First-principles data

We ran HSE06 hybrid DFT on MoWS2Se2 in Cm and found that its calculated electronic band gap is 1.45 eV. In the lab, MoWS2Se2 (alloy, P63/mmc) shows an optical gap of 1.74 eV (nanostructure, UV-Vis absorbance).

When ScZrP2 in I41/amd is calculated with DFT-LDA (remark: doubtful: it includes the strain energy of another functional's geometry), the E_form is -1.55 eV per atom.

When Cd3STe2 in P-3m1 is calculated with MS-B86bl, the E_form is -0.28 eV per atom.

We ran PET-OMat-S (machine-learned potential) on TiCuCoAl in F-43m and found that its Hill shear modulus is 52.54 GPa, its Young's modulus (Voigt–Reuss–Hill average) is 141.6 GPa, its C11 is 188.4 GPa, its C12 is 138.4 GPa, its C44 is 85.99 GPa and its ν (Hill average) is 0.348.

When ordered Sn0.25Si0.75 in Pmmn (-2.25% biaxial strain in the (010) plane, other dimensions held) is calculated with GFN1-xTB (tight binding), the elastic strain energy is 14.86 meV/atom and the average in-plane normal stress (+ tensile, − compressive) is -4.549 GPa.

When magnesium carbodiimide (MgCN2) in R-3m (+2% biaxial strain in the (0001) plane, other dimensions held) is calculated with DFT (PBEsol), the softest optical mode frequency at q = 0 (negative if unstable) is 243.5 cm^-1, the mean clamped-ion dielectric constant is 3.356, the polarization-averaged long-wavelength refractive index is 1.832 and the optical birefringence (extraordinary minus ordinary) is 0.544.

We ran DFT (PBEsol) on Li2CdSn in F-43m and found that its V/N is 18.9 A^3/atom.

When MoCo5 in P-62m is calculated with r2SCAN meta-GGA (remark: doubtful; without LO-TO splitting), the highest-frequency Γ mode without LO–TO splitting is 257 cm^-1.

When ZrSe2 in R-3m (+1.5% biaxial strain in the (0001) plane) is calculated with HSE06+D3, the calculated electronic band gap is 1.14 eV. In the lab, unstrained ZrSe2 (P-3m1) shows a band gap of 1.2 eV.

We ran AFQMC on AlGaCO in Pmm2 and found that its cohesive energy of the solid is 5.311 eV per atom.

When AuSi2P3 in Imm2 is calculated with HSE06 hybrid DFT (remark: doubtful: it includes the strain energy of another functional's geometry), the E_form is -0.17 eV per atom.

We ran r2SCAN meta-GGA on Mg2HgZn3Te6 in P3m1 and found that its hole conductivity effective mass (directional harmonic mean) is 0.284 mₑ.

When ZrPdSn in F-43m is calculated with r2SCAN meta-GGA, the E_form is -0.87 eV per atom.

When YBiO2S in P3m1 is calculated with DFT (PBEsol), the calculated density is 7.034 g/cm3, the mean nearest-neighbour distance is 2.396 Å, the a-axis length is 3.836 Å, the c is 6.707 Å and the mean distance d_avg of the 4 nearest atoms from the Y site is 2.278 Å.

We ran r2SCAN meta-GGA on NbRuPdCu in Pmmm and found that its softest optical mode frequency at q = 0 (negative if unstable) is 114.2 cm^-1, its electron-phonon coupling strength λ is 0.235 and its electron mean free path at 300 K is 17.69 nm.

We ran DFT (PBEsol) on AuLi3 in Pm-3m (remark: without LO-TO splitting) and found that its highest-frequency Γ mode without LO–TO splitting is 419 cm^-1.